We ran r2SCAN meta-GGA on F1 Ir2 K1 P2 in I4/mmm and found that its energy of formation is -1.17 eV/atom.
When a neutral arsenic vacancy (VAs) in As1 Os1 Se1 in P2₁/c (As-rich) is calculated with r2SCAN+rVV10, the defect formation energy is 4.08 eV.
When Mg6 S5 Se1 in C2/m is calculated with HSE06 hybrid DFT, the calculated least direct gap is 3.62 eV and the calculated band gap with spin-orbit coupling is 3.47 eV.
We ran r2SCAN, with faces that a learned potential relaxed and DFT didn't on NaCo₈Al₆Sb₂ (sodium cobalt aluminum antimonide) in P4/mmm and found that its formation energy of a 5 nm particle, from slabs that a learned potential relaxed and DFT didn't is -0.197 eV per atom.
When the hydrogen interstitial (Hᵢ) in HfTaMo₂C₄ (hafnium tantalum molybdenum carbide) in Pnnm is calculated with r2SCAN meta-GGA, the binding energy of one added H atom is -2.00 eV, the volume that one added H atom takes up is 2.6 Å³ and the change of the cell's net moment with one H atom added is 0.00 μB.
We ran r2SCAN+U on CuFeMo2O8 in C2/c and found that its volume is 14.0 Å³/atom.
When YCuSe₂ (yttrium copper selenide) in P3m1 is calculated with r2SCAN meta-GGA, the energy of formation is -1.42 eV/atom.
We ran DFT (PBEsol) on the (20-21) surface of Ta6CN2 in P-31m and found that its work function is 3.68 eV.
When SmYGe2 in Pmn21 is calculated with r2SCAN meta-GGA, the density is 6.83 g/cm³, the energy above competing phases is 3 meV/atom and the states at Fermi level is 0.44 per eV per atom.
When RbY₃Zr₂O₉ (rubidium yttrium zirconium oxide) in P2₁/m is calculated with DFT (PBEsol), the shear modulus is 64 GPa and the Young's modulus is 165 GPa.
We ran r2SCAN meta-GGA on a (210) slab of intermetallic TiFe in Pm3̄m (no spin) and found that its surface energy is 3.21 J/m2.
We ran r2SCAN meta-GGA on intermetallic AgAu₂ in P2/m (no spin) and found that its density is 15.95 g/cm³, its cohesive energy is 3.29 eV/atom and its states at Fermi level is 0.244 per eV per atom.
When alpha-Bi₂Ti₄O₁₁ is calculated with r2SCAN+rVV10, the volume is 12.1 Å³/atom. In experiments on Bi2Ti4O11 (C2/c), the volume is 12.19 Å³/atom (diffraction).
We ran r2SCAN meta-GGA on TaW₃N₆ (tantalum tungsten nitride) in Pmn2₁ and found that its resistivity times mean free path is 67.4 10⁻¹⁶ Ω m², its resistivity times mean free path, along the best axis is 22.9 10⁻¹⁶ Ω m² and its spin polarisation of the current, negative for the minority spin is 0.00 %.
We ran DFT (PBEsol) on the (010) surface of ZrCd in Cmcm and found that its work function is 3.82 eV.
We ran DFT (PBEsol) on a (213̄1) slab of Ca3 Ga3 Ge2 O14 Sb1 in P321 and found that its surface energy is 1.10 J/m2.
When Bi2 Ge1 S4 in R3̄m is calculated with HSE06+D3, the calculated least direct gap is 1.04 eV, the calculated band gap with spin-orbit coupling is 0.56 eV, the density is 6.35 g/cm³ and the energy above competing phases is 75 meV/atom.
When NdCuSi (neodymium copper silicide) in P6₃/mmc is calculated with r2SCAN meta-GGA, the volume is 20.3 Å³/atom. Measurements on it find a volume of 20.01 Å³/atom (diffraction).
We ran r2SCAN meta-GGA on SrO₃ (strontium oxide) in Aea2 and found that its depth of the self-trapped hole's level is 2.12 eV and its hole self-trapping energy is 0.87 eV.
When Ti2SnSb3 in Fmm2 is calculated with r2SCAN meta-GGA, the volume is 21.7 Å³/atom.
When La₄Pt₆O₁₉ (lanthanum platinum oxide) in Pn3̄ is calculated with r2SCAN meta-GGA, the volume is 13.5 Å³/atom.
When Ba2 Ca2 Cs1 H5 S6 Sr4 in I4/mmm is calculated with r2SCAN0, the calculated least direct gap is 4.40 eV, the density is 3.54 g/cm³ and the energy above competing phases is 29 meV/atom.
When a (110) slab of H3 Li1 O6 Sn2 in Pmn2₁ is calculated with r2SCAN+rVV10, the surface energy is 1.04 J/m2.
When FeNiP (iron nickel phosphide) in P4/nmm is calculated with r2SCAN meta-GGA, the shear modulus is 84 GPa and the Young's modulus is 215 GPa.
When F7 O4 Sb3 in P2₁/m is calculated with r2SCAN+rVV10, the energy above competing phases is 32 meV/atom.
We ran DFT (PBEsol) on intermetallic PdAl₃ in P6₃/mmc and found that its volume is 16.0 Å³/atom.
We ran r2SCAN+rVV10 on a (101̄1) slab of NiPdSb₂ (nickel palladium antimonide) in P3̄m1 (no spin) and found that its work function is 4.66 eV.
We ran r2SCAN meta-GGA on SrAl₂Ge₂ (strontium aluminum germanide) in P3̄m1 and found that its shear modulus is 45 GPa and its Young's modulus is 108 GPa.
When Hf2 N1 S1 in P6₃/mmc is calculated with r2SCAN meta-GGA, the net moment is 0.00 μB/atom.
We ran r2SCAN meta-GGA on the (210) surface of Ba2MgMoO6 in Fm-3m and found that its surface energy is 1.18 J/m2.
When Sr3HfO5 in P4/mbm is calculated with HSE06 hybrid DFT, the calculated band gap is 5.15 eV.
When Ag₄Ir₄O₁₃ (silver iridium oxide) in F4̄3m is calculated with r2SCAN meta-GGA, the energy of formation is -0.56 eV/atom.